formula, symmetry, case, theory, remark, bulk modulus [GPa], experiment
Cu7SrO12, Im-3, -, MACE-MPA-0 (machine-learned potential), -, 153, -
Li3LuAs2, P-3m1, -, DFT-HSE06, -, 60, -
auricupride (AuCu3), -, -, DFT (LDA), -, 193, bulk modulus 152 GPa
CoTaScSi2, C2/m, -, PET-OMat-S (machine-learned potential), -, 163, -
W2AuSe4, Fd-3m, -, DFT-r2SCAN, "doubtful: the cells may be in different spin or electronic states, so their differences needn't come from the stated change", 107, -
RhTiLiGe, F-43m, in the unit cell of LiHfRhGe, DFT (LDA), -, 111, -
HfRbBr3, P6_3/mmc, -, SevenNet-0 (machine-learned potential), -, 15, -
TlLaSeTe, R3m, -, BLYP, -, 23, -
PtBa2O2F2, I4/mmm, -, SevenNet-l3i5 (machine-learned potential), -, 83, -
Fe2BaSi, P6_3/mmc, -, DFT-r2SCAN, doubtful, 62, -
ZnMgBa2N, P4/mmm, -, DFT-HSE06, -, 37, -
BeHg3S4, P-43m, -, DFT-PBEsol, -, 68, -